UFeC₂ (P4/nmm), zirconium at the uranium position (Zr_U), 1 of 8 replaced / DFT-HSE06 (remark: doubtful: it includes the strain energy of another functional's geometry) / energy of substitution -0.3 eV
TaNbMo2 (Cmm2), (010) surface, 6.9 Å film / HSE12 / work function Φ 4.9 eV
ilmenite CdSnO₃ / HISS / computed largest energy gap near the Fermi level 3.807 eV / computed energy of the lowest unoccupied state relative to the highest occupied state 3.807 eV; vs experimental value: band gap 3.07 eV (ilmenite)
Ti3C2Si (P63/mmc), Al substituting for Ti (6-fold site), 1 in 24 / DFT-r2SCAN / density of states N(E) averaged over approximately E_F ± 0.4 eV 0.293 states/eV per atom
Ag₂In₂Sn (P4/mbm), (100) surface, 16.4 Å thick layer / OFR2 / work function Φ 4.1 eV
ZrFe₂ (I4₁/amd), titanium at the zirconium position (Ti_Zr), (001)-oriented, in-plane biaxial strain of -1.5%, 1 of 8 sites doped / DFT-r2SCAN (remark: doubtful: it includes the strain energy of another functional's geometry) / energy of substitution -0.2 eV
SrHfO₃ (Cmcm), gadolinium at the strontium position (Gd_Sr) (4-fold site), 1 of 8 replaced / DFT-PBEsol (remark: doubtful) / total spin magnetic moment of the cell 6.655 Bohr magnetons / maximum spin magnetic moment on a single atom 6.534 Bohr magnetons
CuInGe₂O₆ (R3) / DFT-r2SCAN / density of states N(E) averaged over approximately E_F ± 0.4 eV 0.658 states/eV per atom
SrBi₂O₄ (R3̄m) / rev-vdW-DF2 / computed direct band gap 2.781 eV
RhClI2 (C2/m) / HSE12s / computed direct band gap 2.274 eV / directional harmonic mean hole mass ⟨1/m_h*⟩⁻¹ 1.112 mₑ
SrAg₃Ga₉ (P1̄), neutral gallium monovacancy (V_Ga) (site 4 of 5), 26-atom supercell, elemental reference states / DFT-PBEsol (remark: doubtful: a label or description may not fit the structure that was computed) / ΔE_f -0.1 eV
CaZrIr₄Si₄ (P4/mmm), platinum at the iridium position (Pt_Ir), 1 of 12 replaced / BEEF-vdW / density of states N(E) averaged over approximately E_F ± 0.4 eV 0.319 states/eV per atom
rocksalt InSe, (001) surface, 8.7 Å thick layer / TASK / density of states N(E) averaged over approximately E_F ± 0.2 eV 0.371 states/eV per atom
InGaSeTe (P3m1), sheet, 1 layer / r2SCAN+D3(BJ) / cleavage energy E_cl 0.3 J m⁻²
Ti3Ta3Ge4 (C2), neutral Ti vacancy (site 1 of 2), 30-atom cell / r2SCAN+SOC / density of states N(E) averaged over approximately E_F ± 0.4 eV 0.458 states/eV per atom
Sb₂WO₆ (C2/m) / PET-OMAD-S (machine-learned potential) / volume 14 Å³ per atom; vs experimental value: Sb2WO6 (P-1): volume 14.04 Å³/atom (295 K, diffraction)
PbSnS₂ (C2/m), neutral sulfur monovacancy (V_S) (site 3 of 4), 48-atom supercell, elemental reference states / DFT-HSE06 (remark: doubtful: it includes the strain energy of another functional's geometry) / ΔE_f 1.5 eV
KTaO3 (Pm-3m), neutral O interstitial, 40-atom cell, from the pure elements / MACE-MPA-0 (machine-learned potential) / ΔE_f 1.9 eV
AgInSe₂ (R3̄m), lead at the indium position (Pb_In), 1 of 7 replaced / sX-LDA / density of states N(E) averaged over approximately E_F ± 0.4 eV 0.373 states/eV per atom
TaNbW2Co8 (P3m1) / DFT-r2SCAN / density of states N(E) averaged over approximately E_F ± 0.4 eV 1.391 states/eV per atom
CsAuNH3 (C2/c), Cd substituting for Au, 1 in 8 / DFT-HSE06 (remark: doubtful) / computed largest energy gap near the Fermi level 0.428 eV / total spin magnetic moment of the cell 0.500 Bohr magnetons / maximum spin magnetic moment on a single atom 0.026 Bohr magnetons
MgLaGa₂Al (I4̄m2) / MACE-MPA-0 (machine-learned potential) / K_0 68 GPa
Sc4RuCu2Ga (R-3m), (10-10) surface, 6.6 Å film / DFT-HSE06 / computed E_gap 0.0 eV
Mg3La3AuIn2 (P31m), neutral La vacancy, 27-atom cell, from the pure elements / DFT-r2SCAN / ΔE_f 3.2 eV